First-principles data

tetragonal Mg5ZnSe (P4/mmm) | r²SCAN+rVV10 | density of states within about 0.2 eV of the Fermi energy 0.355 states/eV per atom
orthorhombic TiMoCu2 (Imm2) | r2SCAN | cell volume per atom 13.8 Å3/atom
orthorhombic ZnAlNO (Pmc21) | r2SCAN | cell volume per atom 11.0 Å3/atom
orthorhombic SrZnGa2Sn (Imm2) | r2SCAN | E_f -0.41 eV/atom
stannite-type CuMn2InSe4 | TASK | magnetization M 0.00 Bohr magnetons per atom
monoclinic Zn3AsCl2I (Pm), at the lattice parameters of Zn3PCl2I | HSE06 | calculated band gap 2.21 eV
orthorhombic MnFe2Pb3 (Cmmm) | HSE06 | density of states within about 0.2 eV of the Fermi energy 0.345 states/eV per atom | spin polarization near the Fermi level -11.97 % | largest local magnetic moment (spin contribution) 4.146 μB
hexagonal CrPt5 (P-62m) | SevenNet-l3i5 (machine-learned potential) (remark: not the ground state) | bulk modulus 210 GPa
tetragonal Mg3NbIr4 (P4/mmm) | HSE06 | density of states within about 0.2 eV of the Fermi energy 0.191 states/eV per atom
K2TlCl3 (Immm), +1% biaxial strain in the (100) plane | SevenNet-0 (machine-learned potential) | cell volume per atom 33.3 Å3/atom
cubic VWMoRu (F-43m) | OFR2 | calculated band gap 0.00 eV
tetragonal K2TlVSe4 (I-42m) | r2SCAN (remark: without LO-TO splitting) | highest Γ-point phonon frequency 374 cm⁻¹
rhombohedral La4Sc (R-3m), at a pressure of 1 GPa | r2SCAN | dilatation ΔV/V -3.587 %
Na2PbI4 (Cmmm), -1.2% biaxial strain in the (001) plane | LDA | strain energy per atom 0.991 meV/atom | half-trace of the in-plane stress tensor (compression negative) -0.381 GPa
CsRb5OTe2 (Cm) | r2SCAN | crystallographic density Dx 4.003 g cm⁻³ | average nearest-neighbor distance ⟨dNN⟩ 2.971 Å | lattice constant a 13.74 Å | cell length b 7.962 Å | length of lattice vector c 6.304 Å | β (conventional cell) 91.18 °
wurtzite zinc monosulfide, under uniaxial strain of +1.5% in the [1-100] direction | r2SCAN | cell volume per atom 19.7 Å3/atom [experiment: unstrained ZnS (P63mc): volume = 19.81 Å³/atom (diffraction)]
monoclinic ScPS2 (Cm) | rev-vdW-DF2 | calculated band gap 1.04 eV
tetragonal CuPS3 (P42/mnm) | HSE06 | calculated minimum direct energy gap 2.515 eV [experiment: band gap = 2.2 eV (298 K, UV-vis diffuse reflectance)]
W2RhCo (I4/mmm) | r2SCAN | ρλ figure of merit for basal-plane transport 7.704 10⁻¹⁶ Ω m² | out-of-plane (c-axis) ρλ product 8.982 10⁻¹⁶ Ω m²
Ga2Te5 (I4/m), -2.4% uniaxial strain along [001] | PET-OMAD-S (machine-learned potential) | cell volume per atom 29.4 Å3/atom
tetragonal Cu2CdSiS4 (I-42m) | r2SCAN | cell volume per atom 19.1 Å3/atom [experiment: Cu2CdSiS4 (Pmn21): volume = 19.24 Å³/atom (diffraction)]
monoclinic CdZn5SSe5 (Pm), at the lattice parameters of MgZn5SSe5 | PBEsol | calculated band gap 1.14 eV
tetragonal LaPtBN (P4/nmm) | optPBE-vdW | cell volume per atom 14.8 Å3/atom
monoclinic SnPbGe4 (Cm) | PBEsol | density of states within about 0.4 eV of the Fermi energy 0.195 states/eV per atom | frequency of the highest optical mode at Γ in the computed cell 268.2 cm⁻¹ | energy of mixing ΔE_mix (reference states: SnGe2 and PbGe2, both in space group Imma) 10.37 meV/atom